First-principles data

compound & space group & system & theory & remark & result & experimental value \\
\hline
Pt (platinum) & Fm-3m & (001) surface plane, 17.6 Å thick film & EAM (force field) & - & surface energy per unit area 1.7 J/m2 & Pt (Fm-3m): mean surface energy 2.28 J/m² (polycrystal) \\
Ge2C3 & R3m & sheet, 2 layers & rev-vdW-DF2 & - & mean nearest-neighbor separation 1.807 Å; geometric thickness (center to center of the outermost atoms) 27.58 Å; mean interlayer spacing ⟨d⟩ 15.44 Å & - \\
HfVNiSi$_{2}$ & I-4m2 & (100) surface plane, 5.6 Å thick film & PBE & - & mean density of states in a window of roughly ±0.2 eV centred on E$_{F}$ 0.994 states/eV per atom & - \\
W$_{2}$Ga$_{5}$ & P4/mbm & (100) surface plane, 4.5 Å thick film & PBE & doubtful: it includes the strain energy of another functional's geometry & surface energy per unit area 1.3 J/m2 & - \\
β-silicon nitride & - & point defect $\mathrm{Vac_{N}}^{×}$ (site 2 of 2), simulation box of 28 atoms & PBE & doubtful & M$_{tot}$ per cell 0.499 Bohr magnetons; largest single-site spin moment (m$_{max}$) 0.074 Bohr magnetons & - \\
ordered WSe$_{1.75}$S$_{0.25}$ & R3m & free-standing 2D crystal, number of layers: 1 & PET-OMAD-S+D3(BJ) (machine-learned potential) & - & energy of cleavage 0.9 J/m2 & - \\
Bi$_{3}$SbS$_{2}$Te$_{4}$ & Cm & - & r²SCAN+D3(BJ) & - & mean atomic volume 31 Å³ per atom & - \\
CoB & - & (100) film, about 8 Å thick, with Mn for the outermost Co & PBE & - & mean density of states in a window of roughly ±0.2 eV centred on E$_{F}$ 0.501 states/eV per atom; spin polarization around the Fermi energy -43.40 %; largest single-site spin moment (m$_{max}$) 2.824 Bohr magnetons & - \\
diamond cubic Si & Fd-3m & (111) surface, 12.6 Å film, hydrogen-capped & LAK & doubtful: it includes the strain energy of another functional's geometry & E$_{surf}$ with the bulk solid and H$_{2}$ molecules as reference states 0.040 J/m2 & - \\
ordered PbTe$_{0.5}$S$_{0.5}$ & P4/mmm & (110) surface plane, 9.5 Å thick film & PBE & - & ionization potential (IP) 4.4 eV & - \\
Na2TaNbO6 & R-3 & neutral Na-on-Ta antisite, 40-atom cell, from the pure elements & LDA & doubtful: it includes the strain energy of another functional's geometry & ΔE$_{f}$ 14.3 eV & - \\
Ti2N2O & Cmc21 & - & PBE & - & Hill-averaged shear modulus G$_{H}$ 29.65 GPa; polycrystalline Young's modulus (Hill) 81.07 GPa & - \\
In$_{5}$GaSe$_{6}$ & - & free-standing 2D crystal & PBEsol & - & formation enthalpy -0.5 eV atom⁻¹ & - \\
ordered Hf$_{0.4}$Ti$_{0.6}$N & I4/mmm & point defect $\mathrm{Vac_{N}}^{×}$ (next to 1 Hf and 5 Ti), relative to the pure elements, supercell of 50 atoms & PBEsol & - & ΔE$_{f}$ 2.8 eV & - \\
ordered In$_{0.4}$Ga$_{0.2}$Al$_{0.4}$P & Cm & (010) surface plane, 4.0 Å thick film & PBEsol & - & calculated minimum direct band gap 2.058 eV & - \\
WPt$_{3}$ & I4/mmm & (100) surface plane, 3.9 Å thick film & r2SCAN & - & surface energy per unit area 2.2 J/m2 & - \\
monoclinic silver carbonate & - & (001) surface plane, 4.9 Å thick film & HSE06@PBE & - & calculated bandgap 2.9 eV & Ag2CO3 (P21/m): optical gap 2.36 eV (from a Tauc plot for an indirect gap, at an unstated temperature, by diffuse reflectance, on a powder) \\
ordered Ga$_{0.6}$Al$_{0.4}$P & Cm & (010) surface plane, 5.7 Å thick film & PBE & - & ionization potential (IP) 5.5 eV & - \\
InAl$_{5}$N$_{6}$ & Cm & - & r2SCAN & - & calculated bandgap 3.0 eV & - \\
1T-tin diselenide & P-3m1 & - & r²SCAN+rVV10 & doubtful: it includes the strain energy of another functional's geometry & formation enthalpy -0.4 eV atom⁻¹ & formation enthalpy -120 kJ/mol (298 K, thermochemical tables) \\
InGaTe$_{5}$ & I-4 & - & HSE06@PBE & - & calculated minimum direct band gap 1.282 eV & - \\
ordered TaAs$_{0.5}$P$_{0.5}$ & - & (010)-oriented film, t$_{film}$ ≈ 8 Å, surface ∥ parent {100}_tet & rev-vdW-DF2 & - & work function 4.9 eV & - \\
W2AlSi3 & P4mm & Sn substituting for Si (next to 4 Al, 1 Si and 5 W), 1 in 12 & PBEsol & doubtful: it includes the strain energy of another functional's geometry & energy of substitution 1.7 eV & - \\
ordered Ta$_{1.5}$Nb$_{0.5}$CrC$_{3}$ & Pmm2 & - & PBEsol & - & density ρ 10.88 g/cc; mean nearest-neighbor separation 2.145 Å; a-axis lattice constant 3.099 Å; lattice parameter b 4.365 Å; cell parameter along the c axis 9.161 Å; average distance from Ta to its 6 nearest neighbors 2.190 Å & - \\